Computed values

W$_{3}$S$_{4}$Se$_{2}$ (#8); PBE+D3(BJ); hole mass (harmonic mean over directions) 0.680 m_e
AuCuO$_{4}$F$_{2}$ (#5); r2SCAN+D3(BJ); hole mass (harmonic mean over directions) 2.284 m_e
yttrium niobate (#13); DFT-PBE; hole mass (harmonic mean over directions) 1.794 m_e
molybdic oxide-II, atomically thin sheet, 1L; vdW-DF2; hole mass (harmonic mean over directions) 1.283 m_e
W$_{2}$Mo$_{2}$Se$_{7}$Te (#6); GLLB-SC; hole mass (harmonic mean over directions) 0.935 m_e
KNaZn$_{2}$F$_{6}$ (#225); vdW-DF-C09 (remark: doubtful); hole mass (harmonic mean over directions) 1.095 m_e
Ga$_{6}$Te$_{4}$SeS (#8); r2SCAN+D3(BJ); hole mass (harmonic mean over directions) 0.459 m_e; energy of mixing from Ga3Te2Se and Ga3Te2S in the C2/m structure 0.523 meV/atom
gold monoiodide (#138); DFT (LDA); hole mass (harmonic mean over directions) 0.506 m_e
ZrSn3Se8 (P-3m1), sheet, 1 layer; PBE+D3(BJ) (remark: doubtful: the gap is so narrow that the bands may be inverted); hole mass (harmonic mean over directions) 0.330 m_e
Bi$_{8}$O$_{8}$TeSe$_{3}$ (#12); r2SCAN+D4 (remark: doubtful); hole mass (harmonic mean over directions) 0.458 m_e
3R-molybdenum(IV) sulfide (#160), atomically thin sheet, thickness of 3 layers; LDA (VWN); hole mass (harmonic mean over directions) 0.748 m_e
SrCaBrCl$_{3}$ (#160); DFT-PBE; hole mass (harmonic mean over directions) 1.143 m_e
InAlO$_{3}$ (#161); DFT-r2SCAN; hole mass (harmonic mean over directions) 2.757 m_e; shear modulus (Hill average) 108.3 GPa; Young's modulus (Hill average) 273.3 GPa; elastic constant C11 399.6 GPa; elastic constant C12 163.8 GPa; elastic constant C13 93.63 GPa
SnGe3F8 (C2); DFT-PBE; hole mass (harmonic mean over directions) 1.851 m_e
WMoS2Te2 (Cm); DFT (LDA); hole mass (harmonic mean over directions) 0.871 m_e
4H-gallium(II) selenide; DFT (LDA); hole mass (harmonic mean over directions) 0.163 m_e; vs expt.: GaSe (P63mc): hole mass 2.16 m_e (film, 1 layer, in the basal plane, room-temperature ARPES)
Bi$_{2}$InSbS$_{2}$Te$_{4}$ (#6), atomically thin sheet, thickness of 3 layers; DFT (LDA) (remark: doubtful: the gap is so narrow that the bands may be inverted); hole mass (harmonic mean over directions) 0.323 m_e
Ba$_{4}$Se$_{3}$S$_{5}$ (#1); DFT-PBE (remark: doubtful); hole mass (harmonic mean over directions) 1.287 m_e
Ca$_{2}$TiSnO$_{6}$ (#87); LDA+U (remark: doubtful); hole mass (harmonic mean over directions) 2.197 m_e
SnPtSe$_{4}$, atomically thin sheet; DFT-PBEsol; hole mass (harmonic mean over directions) 0.428 m_e
AlBPN (#26); SCAN; hole mass (harmonic mean over directions) 0.380 m_e
Bi₂Sb₂STeSe₄ (Pm, #6); PBE+D3; hole mass (harmonic mean over directions) 0.158 m_e
Ge$_{2}$CO$_{2}$ (#119), atomically thin sheet, thickness of 5 layers; SCAN (remark: doubtful); hole mass (harmonic mean over directions) 0.552 m_e
AgSbBr4 (P2/m); SCAN (remark: doubtful); hole mass (harmonic mean over directions) 1.540 m_e
LuNbO4 (P21); DFT-PBEsol (remark: doubtful); hole mass (harmonic mean over directions) 2.075 m_e
LaBi$_{3}$Al$_{4}$O$_{12}$ (#229); DFT-r2SCAN; hole mass (harmonic mean over directions) 1.205 m_e
beta-CdH$_{2}$O$_{2}$, atomically thin sheet, thickness of 2 layers; DFT-r2SCAN (remark: doubtful); hole mass (harmonic mean over directions) 1.139 m_e
Sn$_{3}$GeS$_{4}$Se$_{4}$ (#156); PBE+D3(BJ) (remark: doubtful); hole mass (harmonic mean over directions) 0.840 m_e
GePbN₂O (Cm, #8); DFT-PBEsol (remark: doubtful); hole mass (harmonic mean over directions) 1.592 m_e
2H-SnS2 (P-3m1), sheet, 3 layers; PBE+D3; hole mass (harmonic mean over directions) 1.713 m_e
SnGeSeTe (#160); r2SCAN+rVV10 (remark: doubtful: the gap is so narrow that the bands may be inverted); hole mass (harmonic mean over directions) 0.080 m_e
Na$_{3}$LiS$_{6}$ (#8); DFT-PBE (remark: doubtful); hole mass (harmonic mean over directions) 1.647 m_e